A15 trichromium silicide by SCAN -> DOS near E_F (about ±0.2 eV) 0.636 states/eV per atom
hexagonal MgSe (magnesium selenide) (P63mc) by DFT (PBE) -> minimum optical phonon frequency ω_min at the Γ point (imaginary modes negative) 42.32 cm-1, average high-frequency dielectric constant 4.642 [lab value: MgSe (rock salt, Fm-3m): electronic permittivity = 5.9]
NaSb (P21/c) by DFT (PBE) -> length of lattice vector a 6.795 angstrom, b 6.408 angstrom, c-axis lattice parameter 12.54 angstrom, density ρ 3.958 g/cc, mean nearest-neighbor separation 3.075 angstrom, ∠(a, c) of the conventional cell 117.2 deg [lab value: a = 6.8, b = 6.34, c = 12.48 Å (experimental cell quoted from Crystal Structures 1, on the paper's own axes), density = 4.03 g/cm³ (X-ray)]
bcc elemental iron by DFT (PBE) (remark: doubtful) -> density ρ 8.177 g/cc [lab value: density = 7.87 g/cm³ (α)]
AuCu3-type YSn3 (Pm-3m) by optB88-vdW -> formation energy -0.45 eV atom⁻¹ [lab value: formation enthalpy = -209.2 kJ/mol (calorimetry)]
IrPt3Si4 (Pm) by PBE+SOC (remark: doubtful: it includes the strain energy of another functional's geometry) -> formation energy -0.66 eV atom⁻¹
wurtzite zinc telluride (P63mc) by DFT (PBE) -> minimum optical phonon frequency ω_min at the Γ point (imaginary modes negative) 43.06 cm-1
tetragonal Sr2RuSnO6 (P4/mmm) by r2SCAN meta-GGA -> volume per atom 12.9 Å³/atom
CuSn3O4 (P4mm), +3% biaxial strain in the (001) plane by r²SCAN+rVV10 -> length of lattice vector a 3.917 angstrom, c-axis lattice parameter 8.720 angstrom, density ρ 6.004 g/cc, mean nearest-neighbor separation 2.148 angstrom, d_min(Cu–first shell) 1.979 angstrom, longest Cu–X distance (X = first-shell neighbor) 1.979 angstrom
rhombohedral PbRuP2 (R3m), external pressure of 4 GPa by DFT (PBEsol) -> length of lattice vector a 3.820 angstrom, c-axis lattice parameter 20.00 angstrom, density ρ 7.300 g/cc, mean nearest-neighbor separation 2.318 angstrom
trigonal Al3PAsSb (P3m1), under biaxial strain of -1.5% in the (0001) plane by PET-MAD-S 1.6 (machine-learned potential) -> elastic strain energy 4.773 meV atom⁻¹, average of the two in-plane principal stresses (tension taken as positive) -2.152 GPa
tetragonal In2GaAlSb4 (P-4m2), under biaxial strain of -1.2% in the (001) plane by PBE0@PBE -> calculated E_g^dir 1.477 eV